DFT results

* K2Ge2Te3 in P213: r2SCAN+rVV10 mass density 4.18 g/cm³, E_compound − E_competing phases 98 meV per atom, cohesive energy (E_coh) 3.04 eV per atom
* ZnAl2S4 (zinc aluminum sulfide) in P21: DFT (r2SCAN) volume per atom 25 Å3/atom [experimental value: ZnAl2S4 (Fd-3m): volume = 17.88 Å³/atom (diffraction)]
* Sr3MnAsF5 in P4/nmm: r2SCAN+U volume per atom 18 Å3/atom
* Sr6BiFe(BO3)6 in R-3, (3-2-12) surface: r2SCAN+U valence band maximum below the vacuum level 5.3 eV
* La3Ag3Al2 in P-62m: DFT (r2SCAN) maximum local magnetic moment 0.14 μB, magnetic polarization J 0.08 T, magnitude of the spin polarization at the Fermi level 15 %, energy gain of the FM state over the most stable alternative spin configuration 7 meV per magnetic atom
* CsMgBe3F9(10-11) in P-6c2: DFT (r2SCAN) surface energy γ 0.6 J m⁻²
* Ge2TcO6 in Pbcn: hybrid DFT (HSE06) calculated band gap 3.0 eV
* HgGaTeSeI in Cm: hybrid DFT (HSE06) calculated band gap 2.0 eV
* Mg2Mo3O8 in P63mc: hybrid DFT (HSE06) net magnetization 0.0 μB per atom
* Li2NbO3 in Immm: PBEsol+DMFT at 600 K proportion of states on the magnetic ions at the poorer edge of the DMFT band gap, defined as 0 if the gap is absent or set by a broad band 0.00 %
* InTaN in Ima2: DFT (r2SCAN) E_f -0.8 eV per atom
* Nb5N2 in P-1: DFT (r2SCAN) E_f -0.9 eV per atom
* ZnCrTiSe3S in Pmm2: r2SCAN+rVV10 mass density 5.10 g/cm³, E_compound − E_competing phases 21 meV per atom, cohesive energy (E_coh) 4.17 eV per atom
* SrCr2Te4 in Imma: r2SCAN+rVV10 E_f -0.8 eV per atom
* MgNb in P4/nmm: DFT (r2SCAN) volume per atom 20 Å3/atom
* Cu2PtSi in I4/mcm: DFT (r2SCAN) E_f -0.2 eV per atom
* LiSm2YTe5 in Cmc21: DFT (r2SCAN) mass density 6.00 g/cm³, E_compound − E_competing phases 25 meV per atom
* NaRuO3 in Pnma: DFT (r2SCAN) G 98 GPa, Young's modulus (Y) 244 GPa
* Lu2Zn2O5 in Pnnm: DFT (r2SCAN) net magnetization 0.0 μB per atom
* marcasite-type ruthenium dinitride: DFT (r2SCAN) compression modulus 311 GPa [experimental value: bulk modulus = 330 GPa (equation of state)]
* Gd3RuO7 in Cmc21: DFT (r2SCAN) volume per atom 13 Å3/atom [experimental value: Gd3RuO7 (Cmcm): volume = 13.11 Å³/atom (diffraction)]
* Fe7Al27N34 in C222: DFT (r2SCAN) G 112 GPa, Young's modulus (Y) 284 GPa
* NbGe6 in I222: DFT (r2SCAN) net magnetization 0.0 μB per atom
* AlReO4 in I41md: a test of r2SCAN's magnetic order (no splitting calculated) (remark: not an altermagnet) average altermagnetic spin splitting (HSE06) 0.000 eV
* V2Pd4Au3 in Immm: DFT (r2SCAN) maximum local magnetic moment 1.73 μB, magnetic polarization J 0.00 T, magnitude of the spin polarization at the Fermi level 0.00 %, energy gain of the FM state over the most stable alternative spin configuration -143 meV per magnetic atom
* CsRb2In6 in Imma: DFT (r2SCAN) E_f -0.2 eV per atom
* BaGeO2 in P-1: DFT (r2SCAN) volume per atom 18 Å3/atom
* TiFeRh3ZnGa2 in Pmm2: DFT (r2SCAN) G 77 GPa, Young's modulus (Y) 204 GPa
* AgTiVO5 in Pmn21: DFT (r2SCAN) E_f -2.3 eV per atom
* LaTa2NbN6 in P212121: DFT (r2SCAN) mass density 8.65 g/cm³, E_compound − E_competing phases 6 meV per atom, cohesive energy (E_coh) 6.84 eV per atom
* LiMnO2 (lithium manganese dioxide) in I41/a: a study of an altermagnet's splitting in HSE06 (with r2SCAN+U's k-mesh correction) (remark: from a coarse k-mesh) average altermagnetic spin splitting (HSE06) 0.066 eV
* SbI2Cl7 in P-1: G0W0 with spin-orbit coupling calculated band gap 2.8 eV